Computed values

At the LDA level, a neutral Cs vacancy (14-fold site) in Cs2Na2TeS (P4mm) (24-atom cell) shows a calculated max. energy gap near EF of 1.911 eV and a calculated HOMO-LUMO gap of 0.000 eV.
At the revPBE level, a neutral native N interstitial (N(i)) in Ge3Si3N8 (Imm2) (28-site supercell) shows a calculated max. energy gap near EF of 0.263 eV and a calculated HOMO-LUMO gap of 0.000 eV.
At the PBEsol level, a neutral Zr vacancy in HfZrO4 (P-4m2) (24-atom cell) shows a calculated max. energy gap near EF of 3.054 eV and a calculated HOMO-LUMO gap of 0.161 eV.
At the HSE06@PBE level, a neutral vacancy on the Se sublattice (V(Se)) (site 4 of 4) in WMo3Se8 (P-6m2) (48-site supercell) shows a calculated max. energy gap near EF of 0.775 eV and a calculated HOMO-LUMO gap of 0.775 eV.
According to HSE06@PBE, KI (Immm) (under -2.25% of biaxial strain in the (110) plane) has a calculated max. energy gap near EF of 4.912 eV and a calculated HOMO-LUMO gap of 4.912 eV. In experiments on unstrained KI (rocksalt, Fm-3m), the band gap is 6.2 eV.
According to HSE06@PBE, a neutral Zn-on-Hg antisite in HgZnS2 (P3m1) (36-atom cell) has a calculated max. energy gap near EF of 1.624 eV and a calculated HOMO-LUMO gap of 1.624 eV.
According to HSE06, an As-for-P substitution (As(P)) (site 5 of 6) in InGa5P6 (P1) (on 1 of 12 sublattice sites) has a calculated max. energy gap near EF of 2.110 eV and a calculated HOMO-LUMO gap of 2.110 eV.
At the PBE+D3(BJ) level, GaAlN2 (C222) (under -0.5% of biaxial strain in the (110) plane ({100} on the underlying cubic axes)) shows a calculated max. energy gap near EF of 2.744 eV and a calculated HOMO-LUMO gap of 2.744 eV.
According to PBE0@PBE, pyrargyrite Ag3SbS3 (R3c) has a calculated max. energy gap near EF of 1.858 eV and a calculated HOMO-LUMO gap of 1.858 eV. Measurements on it find a band gap of 1.91 eV (single crystal, 300 K, optical absorption edge).
According to LDA, Mo2SSe3 (P3m1) has a calculated max. energy gap near EF of 0.642 eV and a calculated HOMO-LUMO gap of 0.642 eV.
At the PBE0@PBE level, neutral S on the Te site (S(Te)) in SrCaSTe (R3m) (28-site supercell) shows a calculated max. energy gap near EF of 3.303 eV and a calculated HOMO-LUMO gap of 3.303 eV.
At the PBEsol level, an In-for-Cd substitution (In(Cd)) in chalcopyrite cadmium germanium phosphide (I-42d) (with 25% indium) shows a calculated max. energy gap near EF of 0.455 eV and a calculated HOMO-LUMO gap of 0.000 eV. In the lab, undoped CdGeP2 (chalcopyrite, I-42d) shows a band gap of 1.8 eV (298 K).
At the r²SCAN level, In7P5As2 (P1) shows a calculated max. energy gap near EF of 0.804 eV and a calculated HOMO-LUMO gap of 0.804 eV.
At the HSE06 level, Cl substituting for O (site 3 of 8) in Hf2TiVO8 (Pm) (1 in 16) (remark: doubtful) shows a calculated max. energy gap near EF of 2.182 eV.
According to AM05, Ba2SrTi3O9 (Amm2) has a calculated max. energy gap near EF of 2.066 eV and a calculated HOMO-LUMO gap of 2.066 eV.
According to PBE, a Ru-for-Ti substitution (Ru(Ti)) (site 2 of 2) in BaSr2Ti3O9 (P-3m1) (on 1 of 6 sublattice sites) (remark: doubtful: the moment doesn't fit the electron count, so bands are partly filled on this k-mesh) has a calculated max. energy gap near EF of 0.552 eV and a calculated HOMO-LUMO gap of 0.000 eV.
At the HSE06 level, Ti2Si3C5 (P3m1) shows a calculated max. energy gap near EF of 1.949 eV and a calculated HOMO-LUMO gap of 1.949 eV.
According to PBEsol, a neutral vacancy on the Cd sublattice (V(Cd)) in CdPtF6 (R-3) (32-site supercell) has a calculated max. energy gap near EF of 1.770 eV and a calculated HOMO-LUMO gap of 0.000 eV.
At the LDA level, Mg2ZnSSe2 (I-4m2) shows a calculated max. energy gap near EF of 1.930 eV and a calculated HOMO-LUMO gap of 1.930 eV.
At the PBEsol level, a Ge-for-As substitution (Ge(As)) in marcasite-type OsAs2 (on 1 of 16 sublattice sites) shows a calculated max. energy gap near EF of 0.564 eV and a calculated HOMO-LUMO gap of 0.000 eV. Measurements on undoped OsAs2 (Pnnm) find an optical gap of 0.9 eV (300 K, direct).
According to TPSS, cubic SrTiO3 (Pm-3m) has a calculated max. energy gap near EF of 1.954 eV and a calculated HOMO-LUMO gap of 1.954 eV. In experiments on it, the band gap is 3.2 eV (powder, photoelectrochemical photocurrent spectrum).
At the PBEsol level, a neutral vacancy on the N sublattice (V(N)) (next to 3 Ge and 1 Mg) in magnesium germanium nitride (MgGeN2) (R3m) (28-site supercell) shows a calculated max. energy gap near EF of 0.677 eV and a calculated HOMO-LUMO gap of 0.000 eV. In experiments on MgGeN2 (Pna21), the band gap is 4.28 eV (film, optical transmittance).
According to PBE0, a neutral Zn vacancy in Mg2ZnO3 (P-3m1) (under +3% of biaxial strain in the (0001) plane ({111} on the underlying cubic axes), 24-atom cell) has a calculated max. energy gap near EF of 4.031 eV, a calculated HOMO-LUMO gap of 0.000 eV, a total spin magnetic moment of the cell of 2 μB and a highest spin magnetic moment among all atomic sites of 0.218 μB.
According to r²SCAN, Pt3ZnO6 (Cmmm) has a calculated max. energy gap near EF of 0.482 eV and a calculated HOMO-LUMO gap of 0.482 eV.
At the HSE06 level, a neutral Ga-on-Al antisite (site 3 of 5) in GaAl5N6 (Cm) (36-atom cell) shows a calculated max. energy gap near EF of 4.777 eV and a calculated HOMO-LUMO gap of 4.777 eV.
At the LDA level, Zn6Se3TeS2 (P2) shows a calculated max. energy gap near EF of 0.383 eV and a calculated HOMO-LUMO gap of 0.383 eV.
According to PBE, a H-for-O substitution (H(O)) (5-fold site) in RbNa2BO3 (Pmmn) (with 8.33% hydrogen) (remark: doubtful) has a calculated max. energy gap near EF of 2.553 eV.
At the HSE06 level, a Zn-for-Al substitution (Zn(Al)) (site 2 of 3) in tohdite (HAl5O8) (on 1 of 10 sublattice sites) shows a calculated max. energy gap near EF of 5.527 eV, a calculated HOMO-LUMO gap of 0.000 eV, a total spin magnetic moment of the cell of 1 μB and a highest spin magnetic moment among all atomic sites of 0.257 μB.
According to PBE+D3(BJ), a neutral Mg vacancy in MgZnO2 (R-3m) (28-atom cell) has a calculated max. energy gap near EF of 2.748 eV and a calculated HOMO-LUMO gap of 0.000 eV. As measured, Mg0.5Zn0.5O (alloy) has a band gap of 4.5 eV (film, metastable solid solution).
At the LDA level, yttrium orthoaluminate (YAlO3) (R3) shows a calculated max. energy gap near EF of 4.045 eV and a calculated HOMO-LUMO gap of 4.045 eV.
At the PBEsol level, CdZnTe2 (P3m1) shows a calculated max. energy gap near EF of 0.529 eV and a calculated HOMO-LUMO gap of 0.529 eV.
At the WC level, strontium nitride chloride (Sr2NCl) (R-3m) ((0001) biaxial strain, ε∥ = +1%) shows a calculated max. energy gap near EF of 1.986 eV and a calculated HOMO-LUMO gap of 1.986 eV.